- In2GeTe [I-42d]: HSE06 calculated band gap 0.4 eV
- Pb$_4$Zr$_3$TiO$_{12}$ [Pm]: an optimally tuned hybrid with spin-orbit coupling calculated band gap 3.9 eV
- Rb$_3$BP$_2$ [C2/c]: HSE06 calculated band gap 2.3 eV
- NbCrGe [P-62m]: PBEsol calculated band gap 0.0 eV
- PtAs$_2$ [C2/c]: HSE06 calculated band gap 1.2 eV [expt.: PtAs2 (Pa-3): band gap 0.8 eV (thermal gap)]
- Ba$_3$(PSe$_4$)(PO$_4$) [P-1]: HSE06 calculated band gap 2.3 eV
- SbS$_2$ [P2$_1$]: HSE06 calculated band gap 1.7 eV
- K$_3$AlF$_6$ [Fm-3m]: GW (G0W0 from r²SCAN) calculated band gap 11.4 eV
- KCrV$_2$O$_7$ [P2/c]: HSE06 calculated band gap 3.2 eV
- RbBiO$_2$ [C2/c]: HSE06 calculated band gap 3.0 eV
- BaYSb [I4/mmm], non-spin-polarized: r2SCAN calculated band gap 0.0 eV
- SiF4 [F-43m]: HSE06 calculated band gap 10.1 eV
- LaB3O6 [C2/c]: HSE06 calculated band gap 7.3 eV
- RbTlGeS$_3$ [C2/m]: GW (G0W0 from r²SCAN) calculated band gap 3.3 eV
- half-Heusler MgAgSb: HSE06 calculated band gap 0.0 eV [expt.: MgAgSb (I-4c2): band gap 0.16 eV (estimate from experiment)]
- AgMgGaSe$_3$ [C222$_1$]: HSE06 calculated band gap 2.1 eV
- vacancy-ordered double perovskite Cs$_2$SnI$_6$: HSE06 calculated band gap 0.8 eV
- BaSrYWO$_6$ [P-1]: HSE06 calculated band gap 0.4 eV
- LiGe$_3$SbTe$_5$ [R3m]: HSE06 calculated band gap 1.1 eV
- CdZnTe2 [P-4m2]: HSE06+D3 calculated band gap 1.9 eV
- monoclinic As$_2$Te$_3$: HSE06 calculated band gap 0.8 eV [expt.: band gap 1.0 eV (298 K)]
- AlTa$_3$O$_9$ [P-6c2]: GW (G0W0 from HSE06) calculated band gap 7.2 eV
- Ga3AlN4 [Pmn21]: HSE06 calculated band gap 3.8 eV [expt.: Ga3AlN4 (alloy, P63mc): band gap 3.95 eV (film, 106 nm, 300 K, spectroscopic ellipsometry)]
- K$_4$Mg$_3$H$_{10}$ [I4/mmm]: HSE06 calculated band gap 4.1 eV